Within DFT-PBE, Mo1 N3 Ta1 W1 (space group No. 156) (ε_biax = +1% in the (0001) plane) is found to have a density of states within about 0.2 eV of the Fermi level of 0.492 states/eV per atom, an energy relative to the unstrained cell of 3.696 meV/atom and a mean in-plane stress, positive in tension of 5.935 GPa. C1 Si3 (space group No. 42) was studied in DFT-r2SCAN, where its density of states within about 0.2 eV of the Fermi level equals 0.246 states/eV per atom and its mean Fermi velocity equals 6.414 10⁵ m/s. Within DFT-PBEsol, FeO (space group Fm-3m) (+1.6% biaxial strain in the (111) plane) is found to have a density of states within about 0.2 eV of the Fermi level of 0.612 states/eV per atom, a mean Fermi velocity of 3.114 10⁵ m/s, a spin polarisation near the Fermi level of -99.49 %, a largest spin moment on one atom of 3.543 μB, an energy relative to the unstrained cell of 2.866 meV/atom and a mean in-plane stress, positive in tension of 2.931 GPa. In the lab, FeO (Fm-3m) shows an ordered moment of 4.03 μB (for Fe, for the composition Fe₀.₉₉O, at 8 K, by neutron diffraction, on a powder). Fe1 Ni3 (space group No. 166) was studied in PW91, where its density of states within about 0.2 eV of the Fermi level equals 1.134 states/eV per atom, its mean Fermi velocity equals 2.831 10⁵ m/s, its spin polarisation near the Fermi level equals -70.41 % and its largest spin moment on one atom equals 2.561 μB. In experiments on Fe1 Ni3 (Pm-3m), the ordered moment is 3 μB (for Fe, ordered alloy, approximate value, neutron scattering). LaRh2InSb (space group I4mm) was studied in LAK, where its density of states within about 0.2 eV of the Fermi level equals 0.570 states/eV per atom. Pt3 S4 Se2 (space group No. 164) was studied in rSCAN (remark: doubtful), where its density of states within about 0.2 eV of the Fermi level equals 0.117 states/eV per atom. Within DFT-PBEsol, Ge3 Ir3 Pd1 Si1 (space group No. 6) (in the unit cell of PdNi3SiGe3) is found to have a density of states within about 0.2 eV of the Fermi level of 0.292 states/eV per atom. Within DFT-PBE, Ag2 Au1 Sn1 (space group No. 225) (in the unit cell of Ag2NiSn) is found to have a density of states within about 0.2 eV of the Fermi level of 0.248 states/eV per atom and a mean Fermi velocity of 11.59 10⁵ m/s.